ZrNiRh2 (Pmmm, No. 47)
functional: revTPSS
remark: doubtful: it includes the strain energy of another functional's geometry
enthalpy of formation: -0.6 eV per atom

Ag3InAl2Se6 (I-4, No. 82), under 2 GPa pressure
functional: PBEsol
directional harmonic mean hole mass ⟨1/mh*⟩⁻¹: 0.269 m₀

Si5Ge6C (P3m1, No. 156), under uniaxial strain of -0.75% in the [0001] direction
functional: r2SCAN
calculated bandgap: 0.0 eV

BaAs3 (C2/m, No. 12), under uniaxial strain of +1% in the [001] direction
functional: AM05
calculated bandgap: 0.0 eV

SiC (P-4m2, No. 115), biaxially strained by -0.5% in the (001) plane
functional: r2SCAN
atomic volume: 11 Å³/atom
observed: unstrained SiC (51-layer polytype, R3m): volume = 10.34 Å³/atom (diffraction)

Sr2HgPAs (Cmc21, No. 36)
functional: PBEsol
lowest zone-center optical phonon frequency (negative if imaginary): 52.35 cm^-1

SbGa2Al4P7 (Imm2, No. 44)
functional: r2SCAN
near-Fermi-level density of states (DOS, window half-width ≈ 0.4 eV): 0.181 states/eV per atom

Pb2CuInO3S (P4/nmm, No. 129)
functional: SCAN
calculated Eg (direct): 0.575 eV

TaTi3C2Ge2 (Pmm2, No. 25), under uniaxial strain of +1.6% in the [001] direction
functional: r2SCAN-L
R at 589 nm: 47.50 %
RI at 589 nm: 3.699
extinction coefficient κ (λ = 589 nm): 2.471
RI at 193 nm: 1.365
extinction coefficient κ (λ = 193 nm): 2.545

PtCu3Al6 (P3m1)
functional: mBEEF
remark: doubtful: it includes the strain energy of another functional's geometry
enthalpy of formation: -0.5 eV per atom

Ge2S3Te, nanosheet, both in-plane lattice constants changed by +1.6%
functional: PBEsol
remark: doubtful
workfunction: 5.4 eV

LaMnAl6 (P4/mmm, No. 123), lattice parameters set to SrMnAl6 values
functional: r2SCAN
near-Fermi-level density of states (DOS, window half-width ≈ 0.2 eV): 0.324 states/eV per atom
degree of spin polarisation around EF: -31.73 %
largest single-site spin moment (m_max): 3.134 μB
orbital part of the moment on the most strongly magnetic element: 0.006 μB

Cd2HgZnSeTe3 (Pmm2, No. 25)
functional: LDA
atomic volume: 30 Å³/atom

Ca3Ag2Sn2As4 (P-3m1, No. 164), (0001)-plane biaxial strain: +1%, cell clamped out of plane
functional: HSE06
calculated bandgap: 0.0 eV

Ag7Cu (Pmmm, No. 47)
functional: r2SCAN
atomic volume: 17 Å³/atom

La4IrRh3Au2 (Cm, No. 8), uniaxial ε_[100] = +2.25%, ε⊥ = 0
functional: HISS+SOC
near-Fermi-level density of states (DOS, window half-width ≈ 0.2 eV): 0.451 states/eV per atom